DFT results

Zr₂PtSi₂ (P4/mbm) by r2SCAN → a-axis lattice constant 6.382 Å, c 4.128 Å, density 8.567 g/cm^3, average nearest-neighbour interatomic distance 2.537 Å, shortest nearest-neighbor distance 2.359 Å
LaPtAuSi₂, (100) slab, ≈11-Å-thick layer with the outermost Au substituted by Zn, indices in the ordered crystal's lattice basis by HISS+SOC → work function 4.22 eV
Ba₂Sr₆Ca (100) (C2/m), slab thickness = 18.7 Å by r2SCAN+SOC → theoretical band gap E_g 0.00 eV
Ni2AuIn (I-4m2) by MACE-MPA-0 (machine-learned potential) (remark: without LO-TO splitting) → highest-frequency Γ mode without LO–TO splitting 173 cm-1
Mg₂AgAlS₄ (I4̄2m) by PBEsol → lowest optical phonon frequency at Γ (imaginary shown as negative) 60.25 cm-1
ScTiCu₄In₂ (P4/mmm), neutral vacancy on the scandium sublattice, periodic cell with 32 atoms by PBEsol → DOS near E_F (about ±0.4 eV) 0.407 states/eV per atom
ScGeSb₃Te₇ (P3m1), neutral vacancy on the tellurium sublattice (site 7 of 7), periodic cell with 36 atoms by HSE06 (remark: doubtful) → cell spin magnetic moment 0.500 Bohr magnetons, largest local spin magnetic moment μ_spin 0.088 Bohr magnetons
Fe5Co4 (I4/mmm), (110) surface, 5.9 Å film by PBEsol → surface energy 2.73 J/m^2
Co₃Ag₂ (P3m1) by EAM (force field) → Voigt–Reuss–Hill shear modulus 48.48 GPa, E_Hill 130.8 GPa, C11 215.7 GPa, C12 124.7 GPa, C13 97.06 GPa, C33 233.5 GPa
TaMo2CN2 (P-6m2), (11-20) surface, 5.8 Å film by r2SCAN+SOC → DOS near E_F (about ±0.2 eV) 0.546 states/eV per atom
La2Ir4InGa3 (P-4m2), Pb substituting for In, 1 in 4 by HISS → DOS near E_F (about ±0.4 eV) 0.339 states/eV per atom
Ga6PSb5 (C2) by HSE06 → mean Sb–neighbor distance (4 nearest neighbors) 2.649 Å
Sc₆RuGa₂ (P6̄2m) by PET-OMat-S (machine-learned potential) → average volume per atom 20.9 Å³ per atom
GeSi₅ (P2/c) by sX-LDA → theoretical band gap E_g 0.77 eV
Sc₅ZrN₆ (C2/m) by r2SCAN → ΔE_f -2.20 eV atom⁻¹
MgCuP (001) (P4/nmm), slab thickness = 12.2 Å by HSE06 → theoretical E_g^dir 0.925 eV
NaLiZnTe₂ (112̄0) (P3m1), slab thickness = 8.8 Å by PET-MAD-S 1.6 (machine-learned potential) → surface energy 0.32 J/m^2
Ti2Ru3RhAl2 (Pmm2), neutral Ti-on-Ru antisite (next to 2 Al and 6 Ti), 32-atom cell by HSE06 → DOS near E_F (about ±0.4 eV) 0.257 states/eV per atom
Mn5Si3-type Zr₅Si₃, copper substitutional on silicon, 1 out of 12 by OFR2 (remark: doubtful: it includes the strain energy of another functional's geometry) → substitutional energy 2.18 eV
HfSnS4, P substituting for S (next to 1 Hf and 2 Sn) in a sheet, 6.25% P by PBEsol (remark: doubtful) → IP 6.46 eV
cubic BaZrO3 (Pm-3m) by r2SCANh → theoretical band gap E_g 4.57 eV; vs experiment: band gap 5.0 eV (perovskite, powder, optical spectroscopy)
ZrFe₂Al (Immm) by OFR2 → DOS near E_F (about ±0.4 eV) 0.980 states/eV per atom, spin polarization near E_F -55.62 %, largest local spin magnetic moment μ_spin 0.513 Bohr magnetons
MgPdF₄ (010) (Cmmm), slab thickness = 6.7 Å by HISS (remark: doubtful) → theoretical band gap E_g 2.48 eV
TiGeO4 (Pmmm), Ga substituting for Ti (site 1 of 2), 1 in 8 by PET-OMat-S (machine-learned potential) → substitutional energy 5.07 eV